Computed values

Crystal; Space group; Case; Theory; Remark; Result; lab value
La2SnN2S2; P-6m2; -; PET-MAD-S 1.6 (machine-learned potential); -; formation energy -1.01 eV/atom; -
SbNbO4; P-1; -; r²SCAN+D3(BJ)-ATM; -; volume 13.8 Å³/atom; SbNbO4 (Pna21): volume 13.47 Å³/atom (diffraction)
O4TaTi; I-4m2, #119; uniaxial [100] strain of +2%, laterally clamped; DFT (PBE); -; "mean distance to the nearest neighbour 2.006 Å; shortest distance from O to its first shell of neighbours 1.978 Å; longest distance from O to its first shell of neighbours 2.129 Å"; -
B1 CNb; -; -; MACE-MPA-0 (machine-learned potential); -; bulk modulus 335 GPa; bulk modulus 296 GPa
Na5Cl4Br; R-3m; +1.2% biaxial strain in the (11-20) plane; DFT (PBEsol); -; "energy relative to the unstrained cell 0.928 meV/atom; mean in-plane stress, positive in tension 0.541 GPa"; -
O2Ti; I41/amd, #141; lattice parameters set to HfO2 values; hybrid DFT (HSE06); -; calculated smallest direct gap 3.295 eV; unstrained O2Ti (anatase, I41/amd): smallest direct gap 3.98 eV (experiment quoted from earlier work)
Ba2HfMnO6; P4/mmm, #123; -; DFT (LDA); not the ground state; net magnetic moment 0.30 μB/atom; -
ordered Sn0.5Ge0.25Si0.25O2; Pm, #6; ε_biax = +1% in the (001) plane; rigid-ion Morse (force field); -; volume 10.5 Å³/atom; -
Al2BiLaO6; R32, #155; at 8 GPa; RPBE; -; calculated band gap 2.85 eV; -
Cu2PtRh; P4/mmm, #123; -; DFT (PBEsol); -; lowest optical phonon at the zone centre (negative if imaginary) 126.6 cm⁻¹; -
Co8CuNbTi2; Pmm2, #25; ε_biax = +2% in the (001) plane; DFT (LDA); -; density of states within about 0.4 eV of the Fermi level 1.407 states/eV per atom; -
2H-Se2W; P63/mmc, #194; uniaxial strain ∥ [11-20]: +3%; DFT (LDA); -; lowest optical phonon at the zone centre (negative if imaginary) 29.49 cm⁻¹; -
Co2O15Rh3Sr6; R32, #155; -; PBE+U; -; volume 13.5 Å³/atom; -
C3Nb3TaV2; Cm, #8; -; DFT (PBEsol); -; "lattice constant a 10.72 Å; lattice constant b 3.062 Å; lattice constant c 7.240 Å; density 8.648 g/cm³; mean distance to the nearest neighbour 2.084 Å; β of the conventional cell 105.0 °"; -
ordered Mg0.5Zn0.5O; Pm, #6; ε_biax = -0.5% in the (001) plane; DFT (PBE); -; "energy relative to the unstrained cell 0.596 meV/atom; mean in-plane stress, positive in tension -1.714 GPa"; -
C2MoTa; P4/mmm, #123; -; DFT (r2SCAN); -; "density of states within about 0.2 eV of the Fermi level 0.450 states/eV per atom; mean Fermi velocity 7.053 10⁵ m/s"; -
C2Ge2PbSi3; Cmm2, #35; uniaxial strain ∥ [001]: -2%; DFT (PBE); -; "density of states within about 0.2 eV of the Fermi level 0.315 states/eV per atom; energy relative to the unstrained cell 1.942 meV/atom; uniaxial stress, positive in tension -1.742 GPa"; -
Be3HgS2Se2; Pmm2, #25; -; DFT (PBEsol); -; "shear modulus (Hill average) 40.22 GPa; Young's modulus (Hill average) 103.0 GPa; Poisson's ratio (Hill average) 0.280; longitudinal speed of sound in a polycrystal 5.036 km/s; transverse speed of sound in a polycrystal 2.783 km/s"; -
C3GeSnTi3; P3m1, #156; -; rVV10; -; calculated band gap 0.00 eV; -
ordered LiTa0.5Nb0.5O3; R3, #146; ε_biax = +1.5% in the (0001) plane; MACE-MPA-0 (machine-learned potential); -; "energy relative to the unstrained cell 3.162 meV/atom; mean in-plane stress, positive in tension 3.002 GPa"; -
MoP; P-6m2, #187; at 1.5 GPa; DFT (PBEsol); -; "density of states within about 0.2 eV of the Fermi level 0.387 states/eV per atom; mean Fermi velocity 6.265 10⁵ m/s; Drude plasma energy (mean over directions) 5.563 eV; Drude plasma energy (in the basal plane) 5.261 eV; Drude plasma energy (along c) 6.121 eV; resistivity times mean free path, ρλ (mean over directions) 10.96 10⁻¹⁶ Ω m²"; -
GeMnO3 ilmenite; -; (0001) biaxial strain, ε∥ = +2.4%, ε⊥ = 0; DFT (PBEsol); -; "mean distance to the nearest neighbour 1.951 Å; shortest distance from Ge to its first shell of neighbours 1.915 Å; longest distance from Ge to its first shell of neighbours 1.975 Å"; -
CuO6SbZr2; P4/mmm, #123; -; HSE03; -; calculated band gap 1.52 eV; -
ordered Ge0.25Si0.75O2; Immm, #71; (001) biaxial strain, ε∥ = +1.5%, ε⊥ = 0; DFT (PBEsol); without LO-TO splitting; highest zone-center phonon frequency 876 cm-1; -